Computed values

At the r2SCAN level, Ir8BaP4 (I4/m) shows an average volume per atom of 16.4 Å³ per atom. According to r2SCAN, Zr6PTe2 (P-62m) has an average volume per atom of 21.2 Å³ per atom. According to r2SCAN, Rh3DyB2 (P6/mmm) has an average volume per atom of 13.0 Å³ per atom. At the r2SCAN level, Pt4Pd7Ir (P-3m1) shows an average volume per atom of 14.9 Å³ per atom. According to r2SCAN, erbium tantalate (C2/c) has an average volume per atom of 12.0 Å³ per atom. In experiments on ErTaO4 (P2/c), the volume is 12.17 Å³/atom (diffraction). According to r²SCAN+rVV10, CuTeBr (P2_1/c) has an average volume per atom of 26.7 Å³ per atom. In the lab, CuTeBr (Fddd) shows a volume of 26.53 Å³/atom (diffraction). According to r²SCAN+U, AuCuF6 (P2_1/c) has an average volume per atom of 13.3 Å³ per atom. At the r2SCAN level, MnCr3As4 (P2/m) shows an average volume per atom of 17.2 Å³ per atom. At the r2SCAN level, Ca6As3O2 (I4/mmm) shows an average volume per atom of 22.4 Å³ per atom. According to r2SCAN, Ga2Pd7Ca3 (R-3m) has an average volume per atom of 18.4 Å³ per atom. At the r²SCAN+rVV10 level, SrCs6Br8 (R-3) shows an average volume per atom of 43.2 Å³ per atom. At the r2SCAN level, CaCu5-type Co5Gd shows an average volume per atom of 13.9 Å³ per atom. As measured, it has a volume of 14.16 Å³/atom (diffraction).